First-principles data

anatase titanium(IV) oxide, (101) surface plane, 7.0 Å film by r²SCAN+D3(BJ)-ATM → EA 4.7 eV [experiment: TiO2 (anatase, I41/amd): electron affinity = 4.2 eV]
rhombohedral Ru (elemental ruthenium) (R-3m), neutral hydrogen interstitial, 36-atom cell, from the pure elements by PBEsol → ΔEf 0.1 eV
NaAlAsO4F (C2/c) by SevenNet-l3i5+D3(BJ) (machine-learned potential) → volume 11 Å³/atom [experiment: volume = 10.93 Å³/atom (diffraction)]
CaPdPtGe2 (I-4m2), Co substituting for Pd, 1 in 5 by r2SCAN → substitution energy 0.7 eV
Rh4NiSi2 (R-3m), (10-11) surface, 10.3 Å film by r²SCAN+rVV10 → D(E) averaged from about 0.2 eV below to about 0.2 eV above EF 0.609 states/eV per atom, spin polarization around the Fermi energy -12.82 %, highest spin magnetic moment among all atomic sites 0.954 μ_B
orthorhombic RbAu2AsS4 (I222), (100) surface plane, 9.3 Å film by PBEsol → valence band maximum below the vacuum level 5.2 eV
orthorhombic ordered Sn0.25Ge0.75 (Cmcm), neutral germanium vacancy defect (next to 2 Ge and 2 Sn), 32-atom cell by HSE06 → D(E) averaged from about 0.4 eV below to about 0.4 eV above EF 0.155 states/eV per atom
tetragonal PdPtGe (I-4m2), (100) surface plane, 6.0 Å film by HSE06 (remark: doubtful: it includes the strain energy of another functional's geometry) → E_surf 1.1 J/m2
monoclinic Hf3VS4Se4 (Pm), phosphorus dopant on a selenium site (site 3 of 4), 25% P by rVV10 → D(E) averaged from about 0.4 eV below to about 0.4 eV above EF 0.296 states/eV per atom, spin polarization around the Fermi energy 11.00 %, total spin magnetic moment of the cell 0.114 μ_B, highest spin magnetic moment among all atomic sites 0.152 μ_B
hexagonal CaLaPt4In2 (P-6m2), (11-20) surface plane, 11.5 Å film by r²SCAN+SOC → WF 3.7 eV
fcc copper, substitutional vanadium, 1 in 27 by r2SCAN → unit-cell edge length a 3.592 angstrom, average bond length at the dopant site (12 nearest neighbors) 2.559 angstrom, change in cell volume per atom 1.451 %
monoclinic Sc3GaAl2N6 (Pm), neutral scandium-on-aluminum antisite (site 2 of 2), 24-atom cell by HSE06 → calculated widest band gap in the vicinity of the Fermi level 1.888 eV, calculated gap between the highest occupied and lowest unoccupied levels 1.888 eV
Li2Nb2Se3S (P3m1) by r2SCAN → unit-cell edge length a 3.482 angstrom, lattice parameter c 13.42 angstrom
tetragonal Ca2TaPt3Si4 (P-4m2), neutral silicon vacancy defect (site 1 of 3), 40-atom cell by HISS → D(E) averaged from about 0.4 eV below to about 0.4 eV above EF 0.311 states/eV per atom
orthorhombic Ti5Ru6As (Immm), (001) surface plane, 12.9 Å film by r²SCAN+D3(BJ) → E_surf 3.4 J/m2
Ba2BiNbO6 (I4/m), Ti substituting for Nb, 1 in 4 by r2SCAN → substitution energy 0.8 eV
orthorhombic SrRh2B2 (Fddd), (010) surface plane, 9.3 Å film by vdW-DF3-opt1 → D(E) averaged from about 0.2 eV below to about 0.2 eV above EF 0.460 states/eV per atom
rhombohedral InSnI3 (R-3), neutral tin vacancy defect, 30-atom cell by HSE06 (remark: doubtful) → calculated widest band gap in the vicinity of the Fermi level 1.206 eV
Cd5Zn2S4Se3 (R3m) by r2SCAN → unit-cell edge length a 4.118 angstrom, lattice parameter c 71.71 angstrom
monoclinic CaPd4Au8 (C2/m), neutral interstitial gold, 26-atom cell by r2SCAN → largest displacement of a host atom 1.998 angstrom
Cd2HgSSe2 (P3m1), (11-20) surface, 8.5 Å film by r2SCAN → E_surf 0.3 J/m2
triclinic SrPt5Sb (P-1), neutral strontium vacancy defect (18-fold site), 42-atom cell by HSE06 → D(E) averaged from about 0.4 eV below to about 0.4 eV above EF 0.460 states/eV per atom
monoclinic Bi5SbSe2Te7 (Cm), ultrathin sheet, 1 layer by r²SCAN+D3(BJ) → valence band maximum below the vacuum level 5.4 eV
trigonal Ti2TaMo3 (P3m1), (11-20) surface plane, 9.1 Å film by r2SCAN → WF 4.6 eV
trigonal CoNiCu2 (P3m1), gallium dopant on a nickel site (next to 3 Co, 3 Cu and 6 Ni), 25% Ga by HSE06 (remark: doubtful: the cells may be in different spin or electronic states, so their differences needn't come from the stated change) → D(E) averaged from about 0.4 eV below to about 0.4 eV above EF 0.281 states/eV per atom, spin polarization around the Fermi energy -16.54 %, total spin magnetic moment of the cell 10.64 μ_B, highest spin magnetic moment among all atomic sites 2.179 μ_B
orthorhombic NbMoPt2Al4 (Pmm2), neutral niobium-on-molybdenum antisite, 32-atom cell by r²SCAN+SOC (remark: doubtful: a reported test of magnetic order or of stability may not show what is said of it) → D(E) averaged from about 0.4 eV below to about 0.4 eV above EF 0.530 states/eV per atom
tetragonal Mo5Ag2 (I4/mmm), neutral silver vacancy defect, 35-atom cell, Ag-rich by PBEsol → ΔEf 0.8 eV
6H-barium ruthenium trioxide, strontium dopant on a barium site (site 1 of 2), 1 in 6 by r2SCAN → D(E) averaged from about 0.4 eV below to about 0.4 eV above EF 0.634 states/eV per atom
tetragonal Au2Cu (I4/mmm), (001) surface plane, 17.2 Å film by HSE06 (remark: doubtful) → D(E) averaged from about 0.2 eV below to about 0.2 eV above EF 0.253 states/eV per atom
monoclinic Hf7TiC6N2 (Cm) by r2SCAN → unit-cell edge length a 21.21 angstrom, unit cell dimension b 3.245 angstrom, lattice parameter c 5.619 angstrom
tetragonal Sc4ZrZn (P4/mmm), (110) surface plane, 4.5 Å film by HSE06 (remark: doubtful: it includes the strain energy of another functional's geometry) → E_surf 1.2 J/m2
chalcopyrite CdSiAs2 (I-42d), Ga substituting for Cd, 10% Ga by r2SCAN → unit-cell edge length a 5.901 angstrom, lattice parameter c 10.99 angstrom, average bond length at the dopant site (4 nearest neighbors) 2.541 angstrom, change in cell volume per atom -0.135 %